DFT results

| compound | space group | method | result | expt. |
|---|---|---|---|---|
| CuPSe3 | P42/mnm | r²SCAN | ∂Eg/∂p -62.9 meV/GPa; calculated band gap volume deformation potential 1.41 eV; bulk modulus B 22.3 GPa | - |
| Ca₂BN₂Cl | No. 62 | r²SCAN | ∂Eg/∂p 69.2 meV/GPa; calculated band gap volume deformation potential -4.57 eV; calculated derivative of the smallest direct gap with respect to ln V -4.32 eV; bulk modulus B 66.1 GPa | - |
| Co₃OF₅ | No. 2 | r2SCAN+U | ∂Eg/∂p -26.0 meV/GPa; calculated band gap volume deformation potential 3.19 eV; calculated derivative of the smallest direct gap with respect to ln V 2.79 eV; logarithmic derivative of the magnetic moment with respect to volume 0.19; bulk modulus B 123 GPa | - |
| As2O3 | C2 | r2SCAN+rVV10 | ∂Eg/∂p -144 meV/GPa; calculated band gap volume deformation potential 2.41 eV; calculated derivative of the smallest direct gap with respect to ln V 1.08 eV; bulk modulus B 16.8 GPa | As2O3 (P21/c): bulk modulus 21 GPa (synchrotron powder diffraction in helium to 30 GPa) |
| ordered In₀.₂Ga₀.₈Sb | No. 160 | r2SCAN+rVV10 | ∂Eg/∂p 110 meV/GPa; calculated band gap volume deformation potential -5.81 eV; calculated derivative of the smallest direct gap with respect to ln V -5.81 eV; bulk modulus B 52.6 GPa | - |
| VBr3 | P-1 | r2SCAN+U+rVV10 | ∂Eg/∂p -104 meV/GPa; calculated band gap volume deformation potential 1.77 eV; calculated derivative of the smallest direct gap with respect to ln V 1.72 eV; logarithmic derivative of the magnetic moment with respect to volume 0.09; bulk modulus B 17.1 GPa | - |
| RhSbS | No. 198 | r²SCAN | ∂Eg/∂p 8.1 meV/GPa; calculated band gap volume deformation potential -1.06 eV; calculated derivative of the smallest direct gap with respect to ln V -0.75 eV; bulk modulus B 131 GPa | - |
| Cr₂SrO₄ | No. 11 | r2SCAN+U | ∂Eg/∂p 3.9 meV/GPa; calculated band gap volume deformation potential -0.59 eV; calculated derivative of the smallest direct gap with respect to ln V -2.11 eV; logarithmic derivative of the magnetic moment with respect to volume 0.19; bulk modulus B 149 GPa | - |
| NbO₂ | No. 14 | r²SCAN | ∂Eg/∂p -4.1 meV/GPa; calculated band gap volume deformation potential 0.92 eV; calculated derivative of the smallest direct gap with respect to ln V 1.77 eV; bulk modulus B 228 GPa | NbO2 (tetragonal, I41/a): bulk modulus 234.19 GPa (296 K, isothermal, Hill average from single-crystal constants, ultrasonic pulse) |
| PaS₃ | No. 11 | r2SCAN+rVV10 | ∂Eg/∂p -24.3 meV/GPa; calculated band gap volume deformation potential 0.74 eV; calculated derivative of the smallest direct gap with respect to ln V 0.85 eV; bulk modulus B 30.5 GPa | - |
| Cs3HSe2O8 | C2/m | r²SCAN | ∂Eg/∂p 55.5 meV/GPa; calculated band gap volume deformation potential -1.20 eV; calculated derivative of the smallest direct gap with respect to ln V -1.73 eV; bulk modulus B 21.6 GPa | - |
| PtCaO₃ | No. 182 | r²SCAN | ∂Eg/∂p 11.7 meV/GPa; calculated band gap volume deformation potential -1.17 eV; calculated derivative of the smallest direct gap with respect to ln V -1.05 eV; bulk modulus B 101 GPa | - |